CaTe2O5 (C2/c, No. 15); DFT-PBEsol; density 4.784 g/cm³; mean distance to the nearest neighbour 1.947 Å; lattice constant a 8.556 Å; lattice constant b 11.48 Å; lattice constant c 5.686 Å; β of the conventional cell 111.1 °
NbNiBa4O8 (Cmmm, No. 65); DFT (r2SCAN); density 6.370 g/cm³; mean distance to the nearest neighbour 2.190 Å; lattice constant a 5.732 Å; lattice constant b 13.20 Å; lattice constant c 5.713 Å; mean distance from the Nb site to its 6 nearest neighbours 1.998 Å
AlBi3Mo4N12 (C2); hybrid DFT (HSE06); density 6.896 g/cm³; mean distance to the nearest neighbour 1.902 Å; lattice constant a 10.62 Å; lattice constant b 9.585 Å; lattice constant c 5.989 Å; β of the conventional cell 107.7 °
ZrHfS2Se2 (P1, No. 1); r²SCAN+rVV10; density 5.669 g/cm³; mean distance to the nearest neighbour 2.589 Å; lattice constant a 7.423 Å; lattice constant b 7.423 Å; lattice constant c 12.63 Å
CuMn4Hf5 (P4/mmm, No. 123); DFT (r2SCAN); density 11.68 g/cm³; mean distance to the nearest neighbour 2.762 Å; lattice constant a 3.165 Å; lattice constant c 16.69 Å; mean distance from the Hf site to its first shell of neighbours 2.931 Å
In4B3N6P (R3m); DFT (r2SCAN); density 5.830 g/cm³; mean distance to the nearest neighbour 1.813 Å; lattice constant a 3.252 Å; lattice constant c 56.59 Å; mean distance from the In site to its first shell of neighbours 2.106 Å
Hf3Ti3CN2 (P31m); DFT (r2SCAN); density 9.301 g/cm³; mean distance to the nearest neighbour 2.162 Å; lattice constant a 5.440 Å; lattice constant c 5.010 Å; mean distance from the Hf site to its 3 nearest neighbours 2.240 Å
Ga3Al2N3Sb2 (Cm); DFT (r2SCAN); density 5.199 g/cm³; mean distance to the nearest neighbour 2.058 Å; lattice constant a 20.84 Å; lattice constant b 3.222 Å; lattice constant c 5.279 Å; β of the conventional cell 98.69 °
CdCoRuV (P4mm, No. 99); DFT (r2SCAN); density 9.596 g/cm³; mean distance to the nearest neighbour 2.536 Å; lattice constant a 2.954 Å; lattice constant c 6.412 Å; mean distance from the Cd site to its 14 nearest neighbours 2.907 Å
Ag3La3Sb4 (I-43d, No. 220); DFT (r2SCAN); density 7.619 g/cm³; mean distance to the nearest neighbour 2.936 Å; lattice constant a 10.23 Å; mean distance from the Ag site to its 8 nearest neighbours 2.992 Å
NaMnBi (P4/nmm); DFT-PBEsol; density 5.973 g/cm³; mean distance to the nearest neighbour 2.913 Å; lattice constant a 4.670 Å; lattice constant c 7.313 Å; mean distance from the Na site to its 10 nearest neighbours 3.318 Å; vs expt.: a = 4.527, c = 7.672 Å (powder, 16 K, neutron diffraction)
Hf3S (P6322, No. 182); DFT-PBEsol; density 11.69 g/cm³; mean distance to the nearest neighbour 2.421 Å; lattice constant a 5.776 Å; lattice constant c 5.583 Å; mean distance from the Hf site to its 2 nearest neighbours 2.421 Å
Al3Ga4NAs6 (R3m, No. 160); DFT (r2SCAN); density 4.657 g/cm³; mean distance to the nearest neighbour 2.340 Å; lattice constant a 3.897 Å; lattice constant c 66.98 Å; mean distance from the As site to its 4 nearest neighbours 2.422 Å
SnCdAs2 (Cm, No. 8); DFT (r2SCAN); density 5.514 g/cm³; mean distance to the nearest neighbour 2.607 Å; lattice constant a 7.520 Å; lattice constant b 4.346 Å; lattice constant c 7.455 Å; β of the conventional cell 109.6 °; vs expt.: SnCdAs2 (chalcopyrite, I-42d): density 5.72 g/cm³
SnSb2O6 (C2/c, No. 15); DFT (r2SCAN); density 6.616 g/cm³; mean distance to the nearest neighbour 1.977 Å; lattice constant a 17.20 Å; lattice constant b 4.851 Å; lattice constant c 5.515 Å; β of the conventional cell 90.83 °
P2TeO8 (C2/m, No. 12); HSE06+D3; density 3.175 g/cm³; mean distance to the nearest neighbour 1.562 Å; lattice constant a 7.657 Å; lattice constant b 9.219 Å; lattice constant c 5.033 Å; β of the conventional cell 110.8 °